First-principles data

| formula | space group | theory | volume [Å^3/atom] | experiment |
|---|---|---|---|---|
| Zn3O2S | Imm2 | MACE-MPA-0 (machine-learned potential) | 14.4 | - |
| RhPtO$_{4}$ | No. 65 | MACE-MPA-0 (machine-learned potential) | 11.1 | - |
| Be$_{3}$La$_{2}$As$_{4}$ | No. 187 | WC | 23.6 | - |
| NbW$_{4}$ | No. 139 | PBEsol | 16.0 | - |
| AgIn | No. 12 | vdW-DF-C09 | 20.4 | - |
| GeSi$_{2}$N$_{4}$ | No. 11 | PET-OMat-S (machine-learned potential) | 11.3 | - |
| germanium-I | - | PET-OMat-S (machine-learned potential) | 24.0 | volume = 22.63 Å³/atom (298 K, diffraction) |
| Hf$_{5}$N$_{5}$O$_{2}$ | No. 12 | SevenNet-l3i5 (machine-learned potential) | 11.7 | - |
| Ba$_{2}$ZrTiO$_{6}$ | No. 123 | PBE | 14.0 | - |
| BiSbSTe$_{2}$ | No. 160 | MACE-MPA-0+D3(BJ) (machine-learned potential) | 29.6 | - |
| CuAgBr$_{2}$ | No. 160 | PET-OMat-S (machine-learned potential) | 26.8 | - |
| Al2PSb | Cm | PET-MAD-S 1.6 (machine-learned potential) | 24.6 | - |
| Ga$_{2}$AsSb | No. 156 | PBE | 26.8 | - |
| PbSi2N4 | Pm | PET-MAD-S 1.6 (machine-learned potential) | 12.3 | - |
| cubic perovskite yttrium orthoaluminate | No. 221 | PBEsol | 9.9 | YAlO3 (P63/mmc): volume = 12.34 Å³/atom (diffraction) |
| bismuth phosphate | No. 63 | PBEsol | 13.4 | BiPO4 (P21/m): volume = 13.44 Å³/atom (diffraction) |
| Nb$_{2}$CN | No. 12 | PBE | 11.1 | - |
| In$_{2}$GaAl$_{3}$P$_{2}$N$_{4}$ | No. 1 | SevenNet-0 (machine-learned potential) | 15.3 | - |
| ZrMnAuIn | P4mm | PBE | 19.2 | - |
| InAlO$_{3}$ | No. 161 | PBE | 10.5 | - |
| zirconium digermanide | No. 63 | PBEsol | 17.7 | volume = 17.78 Å³/atom (diffraction) |
| Si$_{7}$Ge | No. 215 | PBE | 20.9 | - |
| Pd$_{2}$GeSi | No. 31 | PBE | 15.8 | - |
| SiGeN$_{2}$O | No. 9 | r²SCAN | 12.8 | - |
| CoNi2Si4Ge2 | Imm2 | PBE | 13.9 | - |
| MgZn$_{2}$SiO$_{5}$ | No. 129 | SevenNet-l3i5 (machine-learned potential) | 10.9 | - |
| Li3N-type sodium nitride | - | SevenNet-l3i5 (machine-learned potential) | 20.7 | Na3N (Pm-3m): volume = 26.37 Å³/atom (293 K, diffraction) |
| Fe2Co3PdNi2 | Pmmm | MACE-MPA-0 (machine-learned potential) | 11.9 | - |
| claudetite (arsenic trioxide) | No. 14 | PBE+D3(BJ) | 15.6 | volume = 16.25 Å³/atom (100 K, diffraction) |
| BiSbBr$_{6}$ | No. 146 | PET-OMAD-S+D3(BJ) (machine-learned potential) | 31.4 | - |
| Co$_{9}$Cu | No. 38 | MACE-MPA-0 (machine-learned potential) | 11.0 | - |
| B20 AuBe | - | PBEsol | 12.8 | volume = 12.71 Å³/atom (diffraction) |